Calculated properties

* Ni<sub>3</sub>P [Pnma, #62]: r2SCAN+rVV10 formation energy from the elements -0.42 eV/atom [measured: Ni3P (I-4): formation enthalpy = -0.497 eV per atom (give or take 0.021, interpolated from the trend with composition, by direct drop calorimetry)]